Simulation summary

[DFT-r2SCAN] bcc iron [Im-3m], (110) surface plane, 7.9 Å film: net magnetization = 2.68 μ_B/atom
[DFT-PBE] FeCo [Cmmm], (010) surface, 8.1 Å film: net magnetization = 2.26 μ_B/atom
[DFT-PBEsol] monoclinic RuCo6 [C2/m], (001) surface plane, 16.4 Å film: net magnetization = 1.24 μ_B/atom
[DFT-PBEsol] Ni [Fm-3m], (110) surface, 8.7 Å film: net magnetization = 0.69 μ_B/atom
[DFT-r2SCAN] Mn3AlC [Pm-3m]: net magnetization = 1.86 μ_B/atom; vs observed: net moment 0.72 μB/atom (extrapolated to 0 K, from the saturation magnetisation, on an induction-melted alloy)
[rev-vdW-DF2] O1-CoO2 [P-3m1]: net magnetization = 0.22 μ_B/atom
[DFT-PBE] PtNi3, (111)-oriented film, about 8 Å thick: net magnetization = 0.64 μ_B/atom
[DFT-PBEsol] L12 NdPt3: net magnetization = 0.68 μ_B/atom
[DFT-PBEsol] orthorhombic RuCoNi2PtAl5 [Amm2]: net magnetization = 0.09 μ_B/atom
[vdW-DF-cx] FeCo2Ni [P4/mmm]: net magnetization = 1.56 μ_B/atom
[DFT-r2SCAN] TiFeB2 [Pmn21], (100) surface, 9.1 Å film (remark: not the ground state): net magnetization = 0.37 μ_B/atom
[DFT-PBE] cubic Cs2MoTlF6 [Fm-3m], (110) surface plane, 10.1 Å film: net magnetization = 0.30 μ_B/atom